At the HSE06@PBE level, ZnPbSSe [P3m1, #156] shows a theoretical direct gap E$_{g}$,dir of 1.687 eV.
According to HSEsol, anatase TiO$_{2}$ (under biaxial strain of -3% in the (100) plane) has a theoretical direct gap E$_{g}$,dir of 3.985 eV. Measurements on unstrained TiO2 (anatase, I41/amd) find a smallest direct gap of 3.98 eV (experiment quoted from earlier work).
According to LAK, CSi$_{9}$ [I$\bar{4}$, #82] has a theoretical direct gap E$_{g}$,dir of 1.716 eV.
At the r2SCAN level, GaAl3O6 [R3] shows a theoretical direct gap E$_{g}$,dir of 5.858 eV. Experiment gives GaAl3O6 (alloy, R-3c) a band gap of 7.88 eV (film, XPS energy-loss onset).
According to LDA, GeS [Cmcm, #63] (fixed GeSe cell) has a theoretical direct gap E$_{g}$,dir of 1.081 eV. Experimentally, unstrained GeS (Pnma) has a smallest direct gap of 1.6 eV (single crystal, room-temperature absorption).
At the GW (G0W0 from PBE) level, perovskite cesium cadmium fluoride shows a theoretical direct gap E$_{g}$,dir of 7.338 eV.
According to PBE+SOC, ZrO$_{2}$ [P4$_{2}$/mnm, #136] (fixed TiO$_{2}$ cell) has a theoretical direct gap E$_{g}$,dir of 4.045 eV. As measured, unstrained ZrO2 (monoclinic, P21/c) has a smallest direct gap of 5.3 eV (electron energy loss spectroscopy).
According to HSE03, AlScY$_{2}$N$_{4}$ [P2/m, #10] (at 6 GPa) has a theoretical direct gap E$_{g}$,dir of 0.991 eV.